| formula | space group | case | experiment | theory | remark | result |
|---|---|---|---|---|---|---|
| CoRh | - | (110)-oriented slab, film thickness ~9 Å, {100}-oriented with respect to the parent cubic axes, Nb in place of the outermost Co | - | MS-B86bl | - | net magnetic moment 0.64 μB per atom |
| tetragonal Ca4Sr8Ba | I4/m | (100) surface plane, 22.1-Å-thick slab | - | HSE03 | doubtful: it includes the strain energy of another functional's geometry | surface energy 0.41 J/m² |
| bandylite (H4CuBO4Cl) | - | Cl(Cu)⁰ defect, 44-atom supercell | - | DFT-HSE06 | doubtful | calculated gap between filled and empty levels 1.760 eV; net spin moment of the cell 4 μB |
| Co9Nb2Ta | - | (0001)-oriented slab, film thickness ~12 Å, plane indexed on the ordered lattice, Al replacing the outermost Co atoms | - | DFT-PBEsol | - | net magnetic moment 0.09 μB per atom |
| HfTa3C2 | P63/mmc | neutral Hf vacancy, 48-atom cell, from the pure elements | - | DFT-PBEsol | - | formation energy 2.97 eV |
| rhombohedral lanthanum aluminate | - | Ta(Al) defect, sublattice concentration 1/8 | undoped LaAlO3 (R-3c): band gap 5.6 eV (single crystal, optical measurement) | DFT-HSE06 | - | calculated widest gap near the Fermi level 4.186 eV; calculated gap between filled and empty levels 0.811 eV; net spin moment of the cell 2 μB |
| tetragonal RuCoSrGe2 | I-4m2 | (100) surface plane, 6.2-Å-thick slab | - | DFT-HSE06 | - | calculated band gap 0.00 eV |
| trigonal Pt2YSrP2 | P-3m1 | B(i)⁰ defect, 24-atom supercell | - | MGGAC | - | density of states within about 0.4 eV of the Fermi level 0.306 states/eV per atom |